DFT results

Calculations on the neutral Vac_Hf defect (next to 6 Se) in ordered Hf0.6Zr0.4S1.2Se0.8 in P3m1, No. 156 (45-atom cell, from the pure elements) with MACE-MPA-0+D3(BJ) (machine-learned potential) yield a formation energy E_f of 7.15 eV.
With PET-OMAD-S (machine-learned potential), we obtain for the (001) surface of Ir2Rh in Immm (12.1 Å film) a surface energy of 3.34 J m-2.
Calculations on ordered Ag2Si0.5Ge0.5S3 in Cm, No. 8 with r2SCAN yield a ΔEf of -0.39 eV/atom.
Calculations on Ba2Ca7(10-10) in P-31m, No. 162 (11.9 Å film) with LDA (remark: doubtful: it includes the strain energy of another functional's geometry) yield a surface energy of 0.52 J m-2.
Measurements on NiPt (P4/mmm) find a formation enthalpy of -19 kJ/mol (298 K, calorimetry). With HSE06, we obtain for NiPt in P2/m, No. 10 (remark: doubtful: it includes the strain energy of another functional's geometry) a ΔEf of -0.32 eV/atom.
With r2SCAN, we obtain for the In_Mg defect (site 2 of 3) in ordered Mg0.5Zn0.5O in P3m1, No. 156 (1 in 9) a unit-cell edge length a of 3.286 Å, a c-axis length of 15.57 Å, an avg. dopant–NN distance (4 neighbors) of 2.119 Å and a relative variation of the volume per atom of 2.552 %.
Calculations on CsLaTe2 in R-3m, No. 166 with PET-OMat-S+D3(BJ) (machine-learned potential) (remark: without LO-TO splitting) yield an ω_max(Γ) of 140 1/cm.
Calculations on a neutral Br vacancy (site 2 of 2) in NaLiSn2Br6 in R3 (30-atom cell) with PBEsol yield a mean outward displacement of first-shell atoms from the defect site of -0.194 Å and a largest displacement magnitude among host-lattice atoms of 0.830 Å.
With r2SCAN, we obtain for ordered Hf0.5Ti0.5Ag(110) in P4mm, No. 99 (9.4 Å film) a surface energy of 1.73 J m-2.
With PBEsol, we obtain for Ta4Ru(110) in I4/m, No. 87 (15.3 Å film) a near-Fermi-level density of states (DOS, window half-width ≈ 0.2 eV) of 0.943 states/eV per atom.
With PBEsol, we obtain for PtBi2Se in R-3m, No. 166 a single-crystal elastic constant C13 of 81.67 GPa, a single-crystal elastic constant C33 of 121.1 GPa, a single-crystal elastic constant C44 of 40.59 GPa, a νH of 0.377, a longitudinal acoustic velocity (polycrystalline average) of 3.104 km s⁻¹ and a polycrystalline shear wave velocity of 1.380 km s⁻¹.
With r²SCAN-L, we obtain for the In_Pd defect in BaPdGa6 in P4/mmm, No. 123 (1 in 4) a near-Fermi-level density of states (DOS, window half-width ≈ 0.4 eV) of 0.312 states/eV per atom.
With r2SCAN, we obtain for ScHfIrCu(110) in F-43m, No. 216 (9.1 Å film) a surface energy of 1.59 J m-2.
Calculations on a (110) surface slab of Ca3Ga4Si2 (about 8 Å thick (on the ordered crystal's own axes), with Y for the outermost Ca) with HSE06 yield a calculated band gap Eg of 0.00 eV.
Calculations on CdIn4Sb4S in R3m, No. 160 with r2SCAN yield a calculated band gap Eg of 0.00 eV.
With HSE06, we obtain for Y3NiSn5(10-10) in P-62m, No. 189 (19.9 Å film) a near-Fermi-level density of states (DOS, window half-width ≈ 0.2 eV) of 0.392 states/eV per atom.
With r2SCAN, we obtain for Ba substituting for Y in tetragonal YC2 in I4/mmm (1 in 8) a unit-cell edge length a of 3.756 Å, a c-axis length of 6.293 Å, an avg. dopant–NN distance (10 neighbors) of 2.823 Å and a relative variation of the volume per atom of 6.245 %.
Calculations on Ba2TeH2(100) in I4/mmm, No. 139 (13.0 Å film) with PBEsol yield an electron affinity (EA) of 1.81 eV.
With optB88-vdW, we obtain for the neutral Vac_Pd defect (next to 3 Mg, 7 Pd and 2 Sb) in MgPd4Sb in C2/m, No. 12 (36-atom cell, from the pure elements) (remark: doubtful: it includes the strain energy of another functional's geometry) a formation energy E_f of 0.30 eV.
Calculations on the neutral Vac_C defect (site 3 of 5) in ordered Sn0.2Si0.8C in Cm, No. 8 (30-atom cell) with HSE06@PBE yield a calculated max. energy gap near EF of 1.125 eV and a calculated HOMO-LUMO gap of 1.042 eV.
With r2SCAN, we obtain for B2NP in Pmc21, No. 26 a ΔEf of -0.40 eV/atom.
Calculations on a neutral Cu vacancy (6-fold site) in MgCu5 in F-43m (48-atom cell, Cu-rich) with PBEsol yield a formation energy E_f of 0.96 eV.
With rVV10, we obtain for the Cu_Mg defect in MgB4 in Pnma, No. 62 (1 in 8) (remark: doubtful: it includes the strain energy of another functional's geometry) an energy of substitution of 1.72 eV.
With r2SCAN, we obtain for Fe2Pd2Ni5 in C2/m a B0 of 198 GPa.